Simulation summary

Calculations on ThOSe (P4/nmm) with r²SCAN yield a volume per atom of 19 Å^3/atom. In experiments on it, the volume is 19.10 Å³/atom (diffraction).

Calculations on CdI2-type manganese iodide with PBE0 yield a volume per atom of 38 Å^3/atom.

Calculations on α-cadmium sulphate with HSE06+D3 yield a volume per atom of 12 Å^3/atom. Experiment gives it a volume of 12.12 Å³/atom (diffraction).

With vdW-DF3-opt2, we obtain for PtHg (P4/mmm) a volume per atom of 18 Å^3/atom. Experimentally, it has a volume of 16.88 Å³/atom (diffraction).

With PBE, we obtain for rock-salt vanadium monoxide a volume per atom of 10 Å^3/atom. As measured, it has a volume of 8.74 Å³/atom (diffraction).

Calculations on Mn3Sn (P6_3/mmc, no. 194) with r2SCAN, at 300 K with vibrations yield a volume per atom of 17 Å^3/atom. In experiments on it, the volume is 15.77 Å³/atom (diffraction).

Calculations on C15 Fe2Y with B3LYP yield a volume per atom of 19 Å^3/atom.

Calculations on NGO (Pnma, no. 62) with PBE yield a volume per atom of 12 Å^3/atom. When it is measured, the volume is 11.44 Å³/atom (diffraction).

With AM05, we obtain for manganese sesquioxide (Pbca, no. 61) a volume per atom of 10 Å^3/atom. Measurements on Mn2O3 (Pbca) find a volume of 10.44 Å³/atom (diffraction).

Calculations on α-titanium with revPBE+D3 yield a volume per atom of 16 Å^3/atom. Measurements on it find a volume of 17.64 Å³/atom (diffraction).

Calculations on Au2Hf (I4/mmm, no. 139) with PET-OMATPES (a learned potential that was trained on r2SCAN), at its own relaxed structure and not DFT's yield a volume per atom of 18 Å^3/atom.

With BLYP, we obtain for cotunnite-type SrH2 (Pnma) a volume per atom of 15 Å^3/atom. As measured, it has a volume of 14.93 Å³/atom (293 K, diffraction).

Calculations on spinel manganese thiochromite (Fd-3m, no. 227) with PBE yield a volume per atom of 18 Å^3/atom. Experiment gives it a volume of 18.45 Å³/atom (diffraction).

Calculations on lead metasilicate (P2/c, no. 13) with optB86b-vdW yield a volume per atom of 15 Å^3/atom. When it is measured, the volume is 14.93 Å³/atom (diffraction).

With vdW-DF3-opt2, we obtain for Th3P4-type hafnium(IV) nitride a volume per atom of 11 Å^3/atom. Experiment gives it a volume of 10.75 Å³/atom (diffraction).

Calculations on Ni2TiIn (Fm-3m) with rev-vdW-DF2 yield a volume per atom of 14 Å^3/atom.

With BLYP, we obtain for HgSO4 (Pmn21) a volume per atom of 15 Å^3/atom. Measurements on it find a volume of 12.59 Å³/atom (diffraction).

Calculations on thenardite-type cadmium orthosilicate with HSEsol yield a volume per atom of 12 Å^3/atom.

Calculations on beta-uranium(VI) oxide with BEEF-vdW yield a volume per atom of 16 Å^3/atom. Experiment gives UO3 (Pm-3m) a volume of 17.82 Å³/atom (diffraction).

With revPBE+D3, we obtain for rock-salt titanium mononitride a volume per atom of 9 Å^3/atom. When it is measured, the volume is 9.49 Å³/atom (diffraction).

With r2SCAN-L, we obtain for 2H-WSe2 (P63/mmc) a volume per atom of 22 Å^3/atom. Experimentally, WSe2 (P63/mmc) has a volume of 20.15 Å³/atom (diffraction).

With revPBE+D3, we obtain for tetragonal titanium beryllide a volume per atom of 8 Å^3/atom.

Calculations on rock-salt uranium monoxide with vdW-DF2 yield a volume per atom of 16 Å^3/atom. When it is measured, the volume is 14.89 Å³/atom (diffraction).

With vdW-DF2, we obtain for orthorhombic perovskite silver niobium oxide (Pbcm, no. 57) a volume per atom of 13 Å^3/atom. In experiments on it, the volume is 12.15 Å³/atom (292 K, diffraction).